Simulation summary

Calculations on ordered Zn0.25Cd0.75Te [P-43m] (-1.2% uniaxial deformation along [110]) with LDA (remark: without LO-TO splitting) yield a highest phonon wavenumber at q = 0 (without LO–TO splitting) of 176 cm^-1. With PBEsol, we obtain for Mg3SbBi [P3m1] ((0001)-plane biaxial strain: -1.6%) (remark: without LO-TO splitting) a highest phonon wavenumber at q = 0 (without LO–TO splitting) of 245 cm^-1. With PET-OMat-S (machine-learned potential), we obtain for MgCd4S4Se [R3m] (remark: without LO-TO splitting) a highest phonon wavenumber at q = 0 (without LO–TO splitting) of 350 cm^-1. With r²SCAN, we obtain for Mg2SnSiO6 [R3] (remark: without LO-TO splitting) a highest phonon wavenumber at q = 0 (without LO–TO splitting) of 714 cm^-1. Calculations on MnZnS2 [P-3m1] with PET-OMat-S (machine-learned potential) (remark: not the ground state; without LO-TO splitting) yield a highest phonon wavenumber at q = 0 (without LO–TO splitting) of 271 cm^-1. With PET-OMat-S (machine-learned potential), we obtain for Sn2GePb [I212121] (remark: without LO-TO splitting) a highest phonon wavenumber at q = 0 (without LO–TO splitting) of 191 cm^-1. With PET-OMat-S (machine-learned potential), we obtain for a two-dimensional (2D) nanosheet of Bi (remark: without LO-TO splitting) a highest phonon wavenumber at q = 0 (without LO–TO splitting) of 145 cm^-1. Calculations on GaAlPAs [Pmm2] (+1% biaxial strain in (001), no Poisson relaxation) with PBEsol (remark: without LO-TO splitting) yield a highest phonon wavenumber at q = 0 (without LO–TO splitting) of 420 cm^-1. Calculations on NiSi2 [Fm-3m] (-1.5% uniaxial strain along [001]) with PET-OMAD-S (machine-learned potential) (remark: without LO-TO splitting) yield a highest phonon wavenumber at q = 0 (without LO–TO splitting) of 336 cm^-1. In experiments on Co2MnGa (Fm-3m), the highest zone-centre phonon is 260 cm⁻¹ (film, room-temperature infrared reflectance and transmittance). Calculations on Heusler Co2MnGa [Fm-3m] with PBE (remark: without LO-TO splitting) yield a highest phonon wavenumber at q = 0 (without LO–TO splitting) of 257 cm^-1. Experimentally, unstrained Te (trigonal, P3121) has a highest zone-centre phonon of 140 cm⁻¹ (300 K, Raman scattering). Calculations on Te-I (+1.5% biaxial strain in (10-10), no Poisson relaxation) with SevenNet-0+D3(BJ) (machine-learned potential) (remark: doubtful; without LO-TO splitting) yield a highest phonon wavenumber at q = 0 (without LO–TO splitting) of 105 cm^-1. Calculations on ordered CdSe0.25Te0.75 [P3m1] (+2% biaxial strain in (0001), no Poisson relaxation) with MACE-MPA-0 (machine-learned potential) (remark: without LO-TO splitting) yield a highest phonon wavenumber at q = 0 (without LO–TO splitting) of 166 cm^-1. With SevenNet-l3i5 (machine-learned potential), we obtain for Pb3Si3N8 [R3] (remark: without LO-TO splitting) a highest phonon wavenumber at q = 0 (without LO–TO splitting) of 883 cm^-1. With r²SCAN, we obtain for ordered W0.5Mo0.5O3 [P4mm] (remark: without LO-TO splitting) a highest phonon wavenumber at q = 0 (without LO–TO splitting) of 1031 cm^-1. With MACE-MPA-0 (machine-learned potential), we obtain for InGaAlP3 [Imm2] (remark: without LO-TO splitting) a highest phonon wavenumber at q = 0 (without LO–TO splitting) of 411 cm^-1. With PET-MAD-S 1.6 (machine-learned potential), we obtain for ScTe [Fm-3m] (remark: without LO-TO splitting) a highest phonon wavenumber at q = 0 (without LO–TO splitting) of 204 cm^-1. With PBEsol, we obtain for Hg4TeSe2S [P-42m] (remark: without LO-TO splitting) a highest phonon wavenumber at q = 0 (without LO–TO splitting) of 230 cm^-1. Calculations on ordered Mg0.5Zn0.5O [P-6m2] (+1.6% uniaxial deformation along [0001]) with PET-OMAD-S (machine-learned potential) (remark: without LO-TO splitting) yield a highest phonon wavenumber at q = 0 (without LO–TO splitting) of 518 cm^-1. Calculations on RuPtMn2 [F-43m] with MACE-MPA-0 (machine-learned potential) (remark: not the ground state; without LO-TO splitting) yield a highest phonon wavenumber at q = 0 (without LO–TO splitting) of 168 cm^-1. In experiments on Si0.5Ge0.5 (diamond-type random alloy, Fd-3m), the highest zone-centre phonon is 490 cm⁻¹ (film, 300 K, Raman scattering). With MACE-MPA-0 (machine-learned potential), we obtain for ordered Si0.5Ge0.5 [Pmna] (remark: without LO-TO splitting) a highest phonon wavenumber at q = 0 (without LO–TO splitting) of 419 cm^-1. Calculations on CuAl3 [Pm-3m] with PBE (remark: without LO-TO splitting) yield a highest phonon wavenumber at q = 0 (without LO–TO splitting) of 321 cm^-1. Calculations on TaMo [Cmmm] with PET-OMat-S (machine-learned potential) (remark: without LO-TO splitting) yield a highest phonon wavenumber at q = 0 (without LO–TO splitting) of 207 cm^-1. With SevenNet-0 (machine-learned potential), we obtain for Sr4Hf3O10 [I4/mmm] (remark: without LO-TO splitting) a highest phonon wavenumber at q = 0 (without LO–TO splitting) of 763 cm^-1. Calculations on CuGaPCl [R3m] (+1.5% uniaxial deformation along [0001]) with PBE (remark: without LO-TO splitting) yield a highest phonon wavenumber at q = 0 (without LO–TO splitting) of 384 cm^-1. Calculations on CuAu-type NaBi (at 1 GPa) with CHGNet 0.3.0 (machine-learned potential) (remark: without LO-TO splitting) yield a highest phonon wavenumber at q = 0 (without LO–TO splitting) of 122 cm^-1. Calculations on rock-salt LaAs [Fm-3m] (-3.6% biaxial strain in (001), no Poisson relaxation) with PBE+D3(BJ) (remark: without LO-TO splitting) yield a highest phonon wavenumber at q = 0 (without LO–TO splitting) of 178 cm^-1. With r²SCAN, we obtain for ZnCdGaAl3O8 [R3m] (+1.5% biaxial strain in the (0001) plane) (remark: without LO-TO splitting) a highest phonon wavenumber at q = 0 (without LO–TO splitting) of 801 cm^-1. With PET-OMat-S (machine-learned potential), we obtain for PbHgSTe [P3m1] (at the lattice parameters of CdHgSTe) (remark: without LO-TO splitting) a highest phonon wavenumber at q = 0 (without LO–TO splitting) of 189 cm^-1. With PBEsol, we obtain for NaCsGeH6 [F-43m] (remark: without LO-TO splitting) a highest phonon wavenumber at q = 0 (without LO–TO splitting) of 1690 cm^-1. With GFN1-xTB (tight binding), we obtain for Ga6PAs5 [P3m1] (remark: without LO-TO splitting) a highest phonon wavenumber at q = 0 (without LO–TO splitting) of 316 cm^-1. Calculations on V2SnSiH2 [Pmm2] with PET-OMat-S (machine-learned potential) (remark: without LO-TO splitting) yield a highest phonon wavenumber at q = 0 (without LO–TO splitting) of 1497 cm^-1. Calculations on ScGaSnO5 [P2/m] with SevenNet-l3i5 (machine-learned potential) (remark: without LO-TO splitting) yield a highest phonon wavenumber at q = 0 (without LO–TO splitting) of 719 cm^-1.